trigonal Te: theory against experiment

Pressure slope of the gap: calculated: r2SCAN+rVV10 -153 meV/GPa | experiment: -203.4 meV/GPa (trigonal, same for light polarized parallel and perpendicular to c, optical absorption edge); -190 meV/GPa; -200 meV/GPa (direct, from exponential fit to pressure dependence, laser emission); -201 meV/GPa (direct, from exponential fit to pressure dependence, photoconductivity)
Cohesive energy: calculated: r2SCAN+rVV10 2.51 eV/atom; AFQMC on cohesion (with the RPA's size correction) 2.359 eV/atom; r²SCAN 2.27 eV/atom; PBE 2.42 eV/atom | experiment: 199 kJ/mol, or 2.06 eV per atom (enthalpy of atomization); 197 kJ/mol, or 2.04 eV per atom (heat of atomisation); 46 kcal/mol, or 1.99 eV per atom (298 K)
C13: calculated: PET-OMat-S (machine-learned potential) 20.6 GPa; r2SCAN+rVV10 and r2SCAN 23.1 GPa; PET-OMat-S+D3(BJ) (machine-learned potential) 37.97 GPa; PBE 19.96 GPa; AM05 29.53 GPa; PBE+SOC 18.99 GPa; LDA 35.78 GPa; optB88-vdW 25.32 GPa; PET-MAD-S 1.6 (machine-learned potential) 17.64 GPa; r2SCAN+D3(BJ)-ATM 20.98 GPa; r2SCAN+D3(BJ) 21.7 GPa; r2SCAN+D4 20.5 GPa; r²SCAN 17 GPa; PBEsol 33.76 GPa | experiment: 25.7 GPa (trigonal, single crystal, 298 K); 25 GPa (single crystal, 295 K, sound velocity); 24.5 GPa (single crystal)
Band gap: calculated: HISS, on the r2SCAN+rVV10 structure 0.83 eV; PBE0 1.73 eV; r²SCAN 0.51 eV; MS2 0.10 eV; PBE+D3 0.00 eV; GW (G₀W₀@r2SCAN) 0.51 eV; vdW-DF3-opt2 0.00 eV; GW (G₀W₀@PBEsol) 0.44 eV; mBJ 0.17 eV; LDA 0.00 eV; PBEsol 0.00 eV; PBE 0.17 eV; r2SCAN-L 0.56 eV; r2SCAN+D4 0.37 eV | experiment: 0.33 eV (0 K)
Grüneisen parameter at 300 K: calculated: r2SCAN+rVV10, quasi-harmonic to first order, by r2SCAN with dispersion forces 1.01; r2SCAN+rVV10, quasi-harmonic to first order 1.02; r2SCAN+rVV10 1.02 | experiment: 1.28 (298 K)
Young's modulus: calculated: PET-OMat-S+D3(BJ) (machine-learned potential) 33.04 GPa; PET-MAD-S 1.6 (machine-learned potential) 20.96 GPa; LDA 62.09 GPa; PBEsol 58.08 GPa; r2SCAN+rVV10 39 GPa; r²SCAN 27.64 GPa; PBEsol+D4 68.69 GPa; RPBE+D3 39.77 GPa; PET-OMat-S (machine-learned potential) 29.94 GPa; PBE+SOC 33.72 GPa; SevenNet-l3i5 (machine-learned potential) 17.15 GPa; r2SCAN+D3(BJ)-ATM 35.74 GPa; AM05 55.58 GPa; PBE 35.83 GPa | experiment: 41 GPa; 41.2 GPa (A8)
Thermal expansion at 300 K: calculated: r2SCAN+rVV10 20 10⁻⁶/K; r2SCAN+rVV10, quasi-harmonic to first order 19.8 10⁻⁶/K | experiment: 16.7 10⁻⁶/K (273 to 373 K); 16.8 10⁻⁶/K (hexagonal); 17.2 10⁻⁶/K (mean, mostly over 0-100 C); 16.77 10⁻⁶/K (298 K)
C12: calculated: PET-MAD-S 1.6+D3(BJ) (machine-learned potential) 11.55 GPa; AM05 9.99 GPa; r2SCAN+rVV10 8.11 GPa; PBE+D3(BJ) 12.14 GPa; PBEsol 13.1 GPa; LDA 15.15 GPa; RPBE+D3 6.68 GPa; r2SCAN+D4 6.71 GPa; r²SCAN 5.24 GPa; PBEsol+D4 15.26 GPa; r2SCAN+D3(BJ) 7.2 GPa; r2SCAN+D3(BJ)-ATM 6.91 GPa; SevenNet-l3i5 (machine-learned potential) 18.83 GPa; PBE 6.91 GPa | experiment: 9 GPa (single crystal, 293 K, ultrasonic); 8.6 GPa (trigonal, single crystal)
Longitudinal speed of sound: calculated: PBE 2.587 km/s; r2SCAN+D4 2.549 km/s; PBEsol 3.204 km/s; PBE+D3 3.035 km/s; r2SCAN+rVV10 2.706 km/s; LDA 3.335 km/s; r2SCAN+D3(BJ)-ATM 2.582 km/s; AM05 3.093 km/s; optB88-vdW 2.865 km/s; r²SCAN 2.309 km/s; PET-MAD-S 1.6 (machine-learned potential) 2.214 km/s; PBE+D4 3.309 km/s; MS2 2.784 km/s; PET-OMat-S+D3(BJ) (machine-learned potential) 2.788 km/s | experiment: 2610 m/s, or 2.61 km/s (hexagonal, 293 K)
Bulk modulus: calculated: r²SCAN 16.27 GPa; r2SCAN+rVV10 25 GPa; vdW-DF-cx 36.77 GPa; PBE 20.86 GPa; PBE+D3(BJ) 36.36 GPa; MS2 24.47 GPa; r2SCAN+D3(BJ) 22.24 GPa; revPBE+D3(BJ) 44.06 GPa; PBEsol 36.88 GPa; r2SCAN+D3(BJ)-ATM 21.16 GPa; AM05 32.39 GPa; LDA 41.46 GPa; PET-MAD-S 1.6 (machine-learned potential) 17.72 GPa; SevenNet-l3i5 (machine-learned potential) 25.4 GPa | experiment: 24 GPa; 19 GPa; 23 GPa (measurement temperature between 1 and 300 K); 23.02 GPa (hexagonal)